Simulation summary

PBEsol gives MgZnO<sub>2</sub> (Pmc2<sub>1</sub>) a volume per atom of 11.8 Å³/atom.

PET-OMAD-S (machine-learned potential) predicts that CsCd<sub>4</sub>P<sub>3</sub> (R-3m) has a volume per atom of 25.3 Å³/atom.

LDA predicts that L11 NiCu has a volume per atom of 10.4 Å³/atom.

vdW-DF2 gives Li<sub>2</sub>TaNbO<sub>6</sub> (R3) a volume per atom of 11.3 Å³/atom.

PBEsol gives Zn4SeS3 (Cm) a volume per atom of 20.0 Å³/atom.

MACE-MPA-0 (machine-learned potential) gives MoWSi<sub>4</sub> (Cmmm) a volume per atom of 13.5 Å³/atom.

PET-MAD-S 1.6+D3(BJ) (machine-learned potential) predicts that CdPb<sub>3</sub>O<sub>4</sub> (P4mm) has a volume per atom of 18.8 Å³/atom.

PBE predicts that Al3InP4 (P-43m) has a volume per atom of 22.1 Å³/atom.

PET-OMat-S (machine-learned potential) gives Al<sub>3</sub>Cu (Pm-3m) a volume per atom of 15.0 Å³/atom.

PBEsol gives CsRbTeSe<sub>4</sub> (Cm) a volume per atom of 32.9 Å³/atom.

r2SCAN gives Al<sub>2</sub>Ga<sub>6</sub>PAs<sub>7</sub> (Cm) a volume per atom of 22.6 Å³/atom.

PBE gives matlockite-type BaFCl a volume per atom of 24.2 Å³/atom. As measured, it has a volume of 23.56 Å³/atom (diffraction).

PBEsol predicts that dicesium trisulfide (Cmc2<sub>1</sub>) has a volume per atom of 33.0 Å³/atom. Experiment gives it a volume of 34.21 Å³/atom (diffraction).

PBEsol+D3 predicts that In3AlGa2N6 (Cm) has a volume per atom of 13.2 Å³/atom.

PBE+D3(BJ) gives ReWS<sub>4</sub> (Pm) a volume per atom of 17.1 Å³/atom.

PBEsol predicts that LiCuAgTeS<sub>3</sub>I (P1) has a volume per atom of 23.3 Å³/atom.

EAM (force field) predicts that FeNi (R-3m) has a volume per atom of 10.6 Å³/atom. In the lab, FeNi (P4/mmm) shows a volume of 11.49 Å³/atom (diffraction).

PBEsol gives anatase-type zirconium dioxide a volume per atom of 14.2 Å³/atom. When ZrO2 (P21/c) is measured, the volume is 11.72 Å³/atom (diffraction).

rev-vdW-DF2 predicts that Ba8Bi2AsP (Amm2) has a volume per atom of 42.3 Å³/atom.

SCAN predicts that NaNbN<sub>2</sub> (R-3m) has a volume per atom of 11.8 Å³/atom.

GFN1-xTB (tight binding) predicts that Si<sub>3</sub>Ge (P-4m2) has a volume per atom of 22.6 Å³/atom.

PBEsol gives TaNbAs2 (Imm2) a volume per atom of 17.1 Å³/atom.

Stillinger-Weber (force field) predicts that Cd3ZnS2Se2 (R3m) has a volume per atom of 24.7 Å³/atom.

PBE+D3(BJ) gives Zn<sub>3</sub>GaAlN<sub>4</sub> (Cc) a volume per atom of 14.2 Å³/atom.